formula, space group, system, lab value, method, remark, volume per atom [Å³ per atom]
Hg₇S₅Se₂, I4̄m2, -, -, Stillinger-Weber (force field), -, 25.9
Cs₂NaLaCl₆, P4/mmm, at 2 GPa, -, PBEsol, -, 30.2
InGaS2, P-3m1, -, -, r²SCAN+rVV10, -, 23.9
InGa₃Se₄, Cm, -1.6% isotropic strain within the (100) plane, -, rev-vdW-DF2, -, 25.6
GaB₂N₃, P3m1, -, -, PBEsol, -, 7.6
Co, Fm-3m, -, volume = 11.13 Å³/atom (diffraction), PBE, -, 10.9
Zr₂Co₂In, P4/mbm, uniaxial strain ∥ [100]: +1.5%, -, PBEsol, -, 16.5
Ta₃NbO₁₀, Pmm2, -, -, r2SCAN, -, 12.5
Li₄ZnCd₃As₄, P4̄3m, at 6 GPa, -, PBE+D3, -, 17.9
kesterite Cu₂ZnSnS₄, -, uniaxial strain ∥ [001]: +0.5%, "unstrained Cu2ZnSnS4 (I-4): volume = 20.02 Å³/atom (293 K, diffraction)", PBE, -, 20.7
Li₂Zn₂PAs, R3m, +2.4% isotropic strain within the (0001) plane, -, CHGNet 0.3.0 (machine-learned potential), -, 17.2
gamma-GaSe, R3m, -0.75% biaxial strain in the (0001) plane, unstrained GaSe (P63/mmc): volume = 24.13 Å³/atom (diffraction), rVV10, -, 25.4
BaS, P6₃/mmc, uniaxial strain ∥ [11̄00]: +2.4%, unstrained BaS (Fm-3m): volume = 32.58 Å³/atom (diffraction), PBE, -, 33.6
MgZnO2, P-6m2, -, -, PBE, -, 11.6
HfZr₂Se₆, C2/m, -, -, SevenNet-l3i5+D3(BJ) (machine-learned potential), -, 24.7
fluorite-type PtIn₂, -, -, volume = 21.37 Å³/atom (diffraction), PBE, -, 22.9
CdZnMo₂O₈, P2, +0.8% isotropic strain within the (100) plane, -, PBEsol, -, 11.7
Mo₄S₇Se, Pm, -1.5% isotropic strain within the (001) plane, -, GFN1-xTB (tight binding), doubtful: it relaxed to a cell whose proportions differ from the given one's by over 8%, 17.7
In₄AlGaAs₄Sb₂, P3m1, -, -, r2SCAN, -, 28.7
rock salt NaBr, Fm3̄m, uniaxial strain ∥ [001]: +1%, unstrained NaBr (Fm-3m): volume = 26.64 Å³/atom (diffraction), PBEsol+D3(BJ), -, 24.7
SnGeSi6, Pm, -0.75% uniaxial strain along [010], -, GFN1-xTB (tight binding), -, 23.2
Ni₈Ge₃Si₅, Cm, -, -, PBEsol, -, 12.3
WMo₃, P2/m, uniaxial strain ∥ [001]: -2.4%, -, SevenNet-l3i5 (machine-learned potential), -, 15.9
BaHgF₂Cl₂, R3̄m, -, -, BLYP, -, 28.8